[SevenNet-0 (machine-learned potential)] In3Al2As2P3 (Cm, #8): shear modulus (Hill average) = 27.11 GPa, Young's modulus (Hill average) = 70.87 GPa, highest zone-centre vibration of the computed cell = 377.1 cm⁻¹, energy of mixing from In3Al2As5 and In3Al2P5 in the Imm2 structure = 4.239 meV/atom, Poisson's ratio (Hill average) = 0.307, Vickers hardness (empirical estimate) = 4.094 GPa
[PET-OMat-S (machine-learned potential)] In4Al4AsP3Bi4 (Imm2, #44): shear modulus (Hill average) = 19.27 GPa, Young's modulus (Hill average) = 50.59 GPa, highest zone-centre vibration of the computed cell = 346.1 cm⁻¹, energy of mixing from InAlAsBi and InAlPBi in the Pmm2 structure = 1.162 meV/atom
[PET-OMAD-S (machine-learned potential)] Zn6P3I2Br (P31m, #157): shear modulus (Hill average) = 12.90 GPa, Young's modulus (Hill average) = 33.99 GPa, highest zone-centre vibration of the computed cell = 382.1 cm⁻¹, energy of mixing from Zn2PI and Zn2PBr in the P3m1 structure = -1.843 meV/atom, Poisson's ratio (Hill average) = 0.318, longitudinal speed of sound in a polycrystal = 3.233 km/s
[MACE-MPA-0 (machine-learned potential)] MgZn5O6 (P31m, #157): shear modulus (Hill average) = 40.59 GPa, Young's modulus (Hill average) = 110.2 GPa, elastic constant C11 = 189.1 GPa, elastic constant C12 = 109.3 GPa, elastic constant C13 = 92.89 GPa, elastic constant C33 = 194.9 GPa
[PBE] AlN (F-43m): shear modulus (Hill average) = 120.6 GPa, Young's modulus (Hill average) = 299.8 GPa, elastic constant C11 = 283.1 GPa, elastic constant C12 = 149.9 GPa, elastic constant C44 = 179.5 GPa, Poisson's ratio (Hill average) = 0.243 [expt.: AlN (P63mc): shear modulus 135 GPa (isotropic average of measured elastic constants), Young's modulus 320 GPa (ceramic, 170 W/m/K grade substrate), Poisson's ratio 0.25 (ceramic, hot-pressed)]
[PBEsol] Ba4Cl3F5 (Pm, #6): shear modulus (Hill average) = 8.30 GPa, Young's modulus (Hill average) = 23.17 GPa, highest zone-centre vibration of the computed cell = 317.6 cm⁻¹, Poisson's ratio (Hill average) = 0.395, longitudinal speed of sound in a polycrystal = 3.259 km/s, transverse speed of sound in a polycrystal = 1.357 km/s
[MACE-MPA-0 (machine-learned potential)] BaSrHf2O6 (Amm2, #38): shear modulus (Hill average) = 91.30 GPa, Young's modulus (Hill average) = 226.9 GPa, highest zone-centre vibration of the computed cell = 760.3 cm⁻¹, Poisson's ratio (Hill average) = 0.242, longitudinal speed of sound in a polycrystal = 5.881 km/s, transverse speed of sound in a polycrystal = 3.429 km/s
[PBEsol] ordered Sn0.5Ge0.5O2 (Cmmm, #65): shear modulus (Hill average) = 105.4 GPa, Young's modulus (Hill average) = 271.0 GPa